When MoRu2Co (No. 25) is calculated with PET-OMat-S (machine-learned potential), the volume per atom is 13 Å³/atom.
We ran r²SCAN on Ti4SiC2S (No. 187) and found that its mean density of states in a window of roughly ±0.4 eV centred on EF is 0.354 states/eV per atom.
We ran r²SCAN on a CaPd4Sn2(101) slab (No. 140) (film 5.8 angstroms in thickness) and found that its vacuum work function is 4.1 eV.
When Ge substituting for Ru in Ru2B3 (P63/mmc) (1 in 16) is calculated with HSE, the mean density of states in a window of roughly ±0.4 eV centred on EF is 0.166 states/eV per atom.
We ran GGA-PBEsol on substitutional Hf on the Nb site (HfNb) in monoclinic GdNbO4 (1 out of 4) and found that its computed largest energy gap near the Fermi level is 3.201 eV and its computed HOMO-LUMO energy gap ΔEHL is 0.000 eV. Measurements on undoped GdNbO4 (monoclinic fergusonite, C2/c) find a band gap of 4.93 eV (powder, UV-vis diffuse reflectance).
When substitutional Ni on the Au site (NiAu) (10-fold site) in MgAu5As (No. 123) (1 out of 20) is calculated with HSE, the mean density of states in a window of roughly ±0.4 eV centred on EF is 0.302 states/eV per atom.
We ran BEEF-vdW on Ta4Rh5 (No. 139) (remark: doubtful: it includes the strain energy of another functional's geometry) and found that its heat of formation is -0.5 eV/atom.
When δ-LiAlO2 is calculated with vdW-DF-cx, the computed largest energy gap near the Fermi level is 6.186 eV and the computed HOMO-LUMO energy gap ΔEHL is 6.186 eV.